RbAuS₂ (P4/mbm) was studied in HSE, where its computed band gap equals 2.17 eV.

Within HSE, Y₁₀PN (P2/m) is found to have a density of states within about 0.4 eV of the Fermi level of 0.968 states/eV per atom.

Within GFN1-xTB (tight binding), SnGe8Si3 (Pmm2) (remark: without LO-TO splitting) is found to have a highest zone-center phonon frequency of 420 cm⁻¹.

Within r2SCAN+SOC, Ag₂PbSnCl₆ (R3) is found to have a volume of 28.1 Å³ per atom.

Within r²SCAN, Co₄AlIn₂Ge (Pmmm) (+1.5% (001) biaxial strain) (remark: without LO-TO splitting) is found to have a highest zone-center phonon frequency of 279 cm⁻¹.

Within HSE, ScTl₂InCl₆ (R3) (uniaxial strain ∥ [11̄00]: +3%, transverse dimensions constant) is found to have a computed band gap of 3.85 eV.

Within GGA-PBEsol, SrMgO₂ (P3₁21) (remark: without LO-TO splitting) is found to have a highest zone-center phonon frequency of 640 cm⁻¹.

Fe₃Co₂Pd (P2/m) was studied in GGA-PBEsol, where its volume equals 11.8 Å³ per atom.

ordered In₀.₂₅Al₀.₇₅Sb (Pmm2) was studied in vdW-DF2 (remark: doubtful: the gap is so narrow that the bands may be crossed or inverted), where its computed band gap equals 0.06 eV.

Li₄RaSb₂ (R3̄m) (-1% (0001) biaxial strain) was studied in HSE (remark: without LO-TO splitting), where its highest zone-center phonon frequency equals 375 cm⁻¹.

Au₂CuAl (P4/mmm) was studied in GGA-PBEsol, where its lowest optical phonon at the zone centre (negative if imaginary) equals 28.69 cm⁻¹.

AlGaSe₅ (I4̄) was studied in r²SCAN, where its volume equals 25.3 Å³ per atom.

TiIrRhAl (I4̄m2) was studied in HSE12 (remark: without LO-TO splitting), where its highest zone-center phonon frequency equals 346 cm⁻¹.

Within r2SCAN+D4, ordered Ba₀.₅Sr₀.₅CuSF (P4mm) (+1.2% shear, axes [110] and [001]) (remark: without LO-TO splitting) is found to have a highest zone-center phonon frequency of 314 cm⁻¹.

Within HSE, CdTa₃B₈ (P6/mmm) (remark: doubtful: it includes the strain energy of another functional's geometry) is found to have a formation energy of -0.44 eV per atom.

Within r2SCAN+SOC, Au₂CuSbSe₄ (I4̄2m) (at 2 GPa) is found to have a density of states within about 0.2 eV of the Fermi level of 0.406 states/eV per atom.

Within r²SCAN, PtNiCu₂ (P4/mmm) is found to have a density of states within about 0.2 eV of the Fermi level of 1.046 states/eV per atom, a Drude plasma energy (mean over directions) of 6.097 eV, a Drude plasma energy (in the basal plane) of 6.460 eV, a Drude plasma energy (along c) of 5.297 eV, a resistivity times mean free path, ρλ (mean over directions) of 7.167 10⁻¹⁶ Ω m² and a resistivity times mean free path, ρλ (in the basal plane) of 6.262 10⁻¹⁶ Ω m².

BaCu₂Sn (R3̄m) was studied in rev-vdW-DF2, where its computed band gap equals 0.00 eV.

RuIr (Pmma) was studied in r²SCAN, where its electron-phonon coupling constant λ equals 0.464 and its electrons' mean free path at 300 K equals 6.786 nm.

nitrogen (C2/c) ([001] axis strained uniaxially by -2%) was studied in revPBE0, where its computed smallest direct gap equals 10.54 eV. In the lab, N2 (Pa-3) shows an optical gap of 8.5 eV (film, 6 K, VUV absorption).

Sr₂ZnO₂Br₂ (C2/m) ((100) biaxial strain, ε∥ = +1%, ε⊥ = 0) was studied in B3LYP+SOC, where its computed band gap equals 5.38 eV.

vanadium diantimonide (I4/mcm) was studied in LDA, where its volume equals 19.3 Å³ per atom. Experimentally, it has a volume of 20.18 Å³/atom (293 K, diffraction).

Within rVV10, A15 vanadium-gallium is found to have a formation energy of -0.14 eV per atom.

Within HSE, ordered MgTe₀.₅Se₀.₅ (P4/mmm) is found to have a computed band gap of 1.41 eV.